First-principles data

formula & functional & remark & volume [Å^3/atom] & expt. \\
\hline
cubic HfO$_{2}$ & PBEsol & doubtful & 10.5 & volume 11.15 Å³/atom (diffraction) \\